Simulation summary

TPSS gives Y₂CdP₂Br₂ [R3m] (+1.5% biaxial strain in the (0001) plane, other dimensions held) a calculated minimum direct band gap of 0.625 eV. DFT-PBEsol predicts that TiNiSi2 [P4/mmm] has an a-axis lattice constant of 3.775 angstrom, a c-axis lattice parameter of 3.503 angstrom, a ρ_calc of 5.413 g/cc, a mean NN distance of 2.575 angstrom, a shortest center-to-vertex distance in the Ti coordination polyhedron of 2.575 angstrom and a maximum distance from Ti to its first-shell neighbors of 2.669 angstrom. rigid-ion Morse (force field) gives BST50 [Amm2] (-2.4% biaxial strain in the (001) plane) (remark: doubtful) a strain energy of 16.53 meV/atom and a mean in-plane normal stress in the tension-positive convention of -9.196 GPa. DFT-r2SCAN gives Mg₂Zn₃O₅ [Cm] (-1.5% biaxial strain in the (001) plane) an electron band mass of 0.28 m0. DFT-PBE gives Ti3Al5 [Pmmm] (+1.5% biaxial strain in the (001) plane) a D(E) averaged from about 0.2 eV below to about 0.2 eV above E_F of 0.604 states/eV per atom, a strain energy of 4.330 meV/atom and a mean in-plane normal stress in the tension-positive convention of 2.958 GPa. GW (G0W0 from PBE) gives TiZrO₄ [R3̄m] a calculated minimum direct band gap of 3.217 eV. In the lab, TiZrO4 (alloy, Pbcn) shows a band gap of 3.65 eV (diffuse reflectance at room temperature). DFT-PBE gives PdFeCoNi [Pmmm] a D(E) averaged from about 0.2 eV below to about 0.2 eV above E_F of 0.725 states/eV per atom, a mean carrier speed at the Fermi energy of 3.419 10⁵ m/s, a degree of spin polarisation around E_F of -60.05 % and a largest local magnetic moment (spin contribution) of 2.924 μ_B. DFT-r2SCAN gives CaSrTi₂O₆ [P4mm] a calculated minimum direct band gap of 2.641 eV. GFN1-xTB (tight binding) predicts that SnSi₇C₈ [Pm] has a calculated minimum direct band gap of 2.314 eV. PET-MAD-S 1.6 (machine-learned potential) predicts that Mg₂Cd₄HgSe₇ [R3m] has a formation energy of -0.89 eV per atom. r2SCAN+rVV10 gives TiSiC₂ [P3m1] (remark: doubtful) an electron band mass of 2.04 m0. DFT-PBE gives Ru₂PtAgAl₄ [R3̄m] a D(E) averaged from about 0.2 eV below to about 0.2 eV above E_F of 0.594 states/eV per atom. HSE06+D3(BJ) gives příbramite (CuSbSe2) [Pnma] (-1% biaxial strain in the (010) plane) a calculated energy band gap of 1.26 eV. Experimentally, unstrained CuSbSe2 (Pnma) has a band gap of 1.09 eV. MACE-MPA-0+D3(BJ) (machine-learned potential) predicts that Ba₂ZrTiO₆ [P4mm] has a formation energy of -3.39 eV per atom. MACE-MPA-0 (machine-learned potential) predicts that LaRh₂As₂ [P4/nmm] has a formation energy of -0.99 eV per atom. DFT-PBE gives ScGaN₂ [P4/mmm] (+1.6% uniaxial strain along [110]) a strain energy of 2.118 meV/atom and a uniaxial stress (tension positive) of 3.849 GPa. DFT-PBE predicts that a sheet of BiSbSe3 (remark: doubtful) has an ionisation energy of 5.74 eV. DFT-PBEsol gives a sheet of Sb2SeTe2 (-1.5% biaxial strain in its plane) a calculated minimum direct band gap of 0.890 eV. PET-MAD-S 1.6+D3(BJ) (machine-learned potential) gives K4SrSe2F2 [P4/mmm] a formation energy of -1.92 eV per atom. DFT-PBE predicts that GeTi₂O₆ [C2] has a ρ_calc of 2.679 g/cc, a mean NN distance of 1.784 angstrom, an a-axis lattice constant of 9.506 angstrom, a lattice parameter b of 5.658 angstrom, a c-axis lattice parameter of 6.094 angstrom and a conventional unit-cell parameter β of 91.46 degrees. r2SCAN+rVV10 gives W₃VS₈ [Pmm2] (remark: doubtful: it includes the strain energy of another functional's geometry) a formation energy of -0.99 eV per atom. DFT (LDA) gives HfSnS₄ [P3m1] (-1% biaxial strain in the (0001) plane) a calculated energy band gap of 0.86 eV. HSE06@PBE gives HZO [C2/m] a calculated minimum direct band gap of 6.290 eV. DFT (LDA) predicts that gallium bismuthide [P6₃/mmc] has a ρ_calc of 9.281 g/cc, a mean NN distance of 2.929 angstrom, an a-axis lattice constant of 3.984 angstrom, a c-axis lattice parameter of 7.253 angstrom and a shortest interatomic distance involving Bi of 2.929 angstrom.